Calculated properties

KMnOSe (P4/nmm, #129) / r2SCAN (remark: not the ground state) / average DOS within approximately ±0.2 eV of the Fermi level 0.477 states/eV per atom / spin polarization near the Fermi level 98.30 % / max. atomic spin moment m_s 4.110 μB
WMo3VC5 (Amm2, #38) / MS-PBEl / average DOS within approximately ±0.2 eV of the Fermi level 0.383 states/eV per atom
Cu5Fe (Cmmm, #65) / PBEsol (remark: doubtful: two programs disagree under PBEsol) / average DOS within approximately ±0.2 eV of the Fermi level 0.794 states/eV per atom / max. atomic spin moment m_s 2.657 μB
Mg2Hf2Sc (I4/mmm, #139) / AM05 / average DOS within approximately ±0.2 eV of the Fermi level 0.925 states/eV per atom
TiSe (Pnma, #62), -3.6% biaxial strain in the (001) plane / PBEsol / average DOS within approximately ±0.2 eV of the Fermi level 0.514 states/eV per atom / energy difference ΔE with respect to the unstrained lattice 25.95 meV per atom / mean biaxial stress (tension positive) -6.756 GPa
BaCaZn2 (R3m) / OFR2 / average DOS within approximately ±0.2 eV of the Fermi level 0.918 states/eV per atom / average Fermi velocity 3.123 10⁵ m/s
PdAg3 (P63/mmc) / r2SCAN / average DOS within approximately ±0.2 eV of the Fermi level 0.275 states/eV per atom
Fe3Ge (Fm-3m) / LDA / average DOS within approximately ±0.2 eV of the Fermi level 0.910 states/eV per atom / average Fermi velocity 2.252 10⁵ m/s / spin polarization near the Fermi level -3.69 % / max. atomic spin moment m_s 2.437 μB; vs experiment: Fe3Ge (Pm-3m): ordered moment = 2.2 μB (for Fe, magnetization and Mossbauer spectroscopy)